Computed values

When Cd$_{In}$ in Mg$_7$In$_2$Ga$_2$ in C2/m (substitution level 1/6) is calculated with PET-OMAD-S (machine-learned potential), the substitutional energy is -0.01 eV. We ran PBEsol0 on In$_{Sn}$ in BaSnO$_3$ (barium stannate) in P4/mmm (-3% equibiaxial strain parallel to (001), In doping level 25%) (remark: doubtful: the k-mesh, or the interpolation on it, may be too coarse) and found that its computed maximum gap around the Fermi energy is 3.659 eV. Experiment gives undoped BaSnO3 (cubic perovskite, Pm-3m) a band gap of 2.99 eV (single crystal, 300 K, optical absorption). When Zn$_{Au}^{0}$ (site 2 of 6) in SrAu$_{10}$Zn$_2$ in P-1 (26-atom supercell, elemental reference states) is calculated with HSE06 (remark: doubtful: it includes the strain energy of another functional's geometry), the formation energy is -0.56 eV. We ran SG4 on Y$_3$FeAg in P2$_1$/m and found that its computed band gap E$_g$ is 0.00 eV. When Hf substituting for Co in CoSn2 in I4/mcm (1 in 8) is calculated with LDA (remark: doubtful: it includes the strain energy of another functional's geometry), the substitutional energy is 0.33 eV. We ran optB86b-vdW on TaWSe4 in Pmma and found that its electronic density of states near the Fermi level (within about 0.4 eV) is 0.488 states/eV per atom. We ran HISS on the (11-20) facet of MgY$_2$GeO$_6$ in R-3 (5.4 Å thin film) (remark: doubtful: it includes the strain energy of another functional's geometry) and found that its specific surface energy is 1.18 J/m2. When the (100) facet of Ba$_2$CuGe$_2$O$_7$ in P-42$_1$m (12.7 Å thin film) is calculated with HISS, the magnetization M is 0.08 μB/atom.